Calculated properties

Task: estimate the PBE+U result for hexagonal Rb3Mg2NiF9 [P63/mmc].
Answer: a 5.934 Å and lattice constant c 14.41 Å

Task: estimate the revPBE result for tetragonal KLaRuO4 [I4mm] (biaxial ε∥ = +4.5%, (001) plane).
Answer: DOS(EF) 1.067 states/eV per atom, E_strain 38.13 meV per atom and mean in-plane stress (negative in compression) 7.834 GPa

Task: estimate the PBE result for post-perovskite calcium iridate (biaxial ε∥ = -0.8%, (001) plane).
Answer: net magnetic moment μ 0.0 μ_B/atom
In experiments on unstrained CaIrO3 (Cmcm), the saturation moment per atom is 0.008 μB (polycrystal, 5 K, SQUID magnetometry).

Task: estimate the r2SCAN result for alpha-tungsten monoboride (uniaxial strain ∥ [110]: -1%).
Answer: atomic volume 10 A^3/atom
In experiments on unstrained WB (I41/amd), the volume is 10.27 Å³/atom (diffraction).